Simulation summary

Within HSE06, AgCo₄Ni₃ [No. 156] (remark: doubtful: the cell isn't fully relaxed) is found to have a calculated band gap E_g of 0.0 eV. ordered In₀.₇₅Ga₀.₂₅Te₀.₂₅Se₀.₅S₀.₂₅ [No. 6] was studied in HSE06+D3, where its calculated band gap E_g equals 1.4 eV. Pb₃CdSSe₃ [No. 44] (ε = +2% along [100], all other strain components zero) was studied in LDA, where its calculated band gap E_g equals 0.8 eV. Na2CdSTe [P3m1] was studied in HSE06, where its calculated band gap E_g equals 2.3 eV. Within PBEsol, CdBH₅ [No. 15] (-1% isotropic strain within the (001) plane) is found to have a calculated band gap E_g of 2.1 eV. Within HSE06, BaAuSeF [No. 129] is found to have a calculated band gap E_g of 1.4 eV. Ti₃VC₂P₂ [No. 164] (ε_[0001] = +2.4%, uniaxial) was studied in HSE06, where its calculated band gap E_g equals 0.0 eV. Na2H4BO4Cl [P4/nmm] was studied in EV93, where its calculated band gap E_g equals 5.6 eV. Within r2SCAN+SOC, Cu₂In₃Sn [No. 65] is found to have a calculated band gap E_g of 0.0 eV. Pb₄GeS₂Se₃ [No. 166] (-1.5% isotropic strain within the (112̄0) plane) was studied in HSE06, where its calculated band gap E_g equals 0.5 eV. AuCuS [No. 63] was studied in LDA, where its calculated band gap E_g equals 0.0 eV. Within HSE06, cinnabar-type mercury telluride (ε_[0001] = -1.2%, uniaxial) is found to have a calculated band gap E_g of 1.3 eV. In experiments on unstrained HgTe (F-43m), the band gap is 0 eV (a semimetal, at an unstated temperature). Y₆CuAuAl₄ [No. 139] was studied in HSEsol, where its calculated band gap E_g equals 0.0 eV. Within HSE06, GdNi2P2 [I4/mmm] (+1.6% uniaxial strain along [100]) is found to have a calculated band gap E_g of 0.0 eV. PbMg₄SSe₄ [No. 160] (at the lattice parameters of PbCd₄SSe₄) was studied in r2SCAN, where its calculated band gap E_g equals 1.8 eV. digallium pentatelluride (Ga₂Te₅) [No. 87] ([001]–[100] shear strain: +2.25%) was studied in RS-DDH, where its calculated band gap E_g equals 1.4 eV. Measurements on Ga2Te5 (I4/m) find a smallest direct gap of 1.36 eV (film, optical absorption corrected for scattering).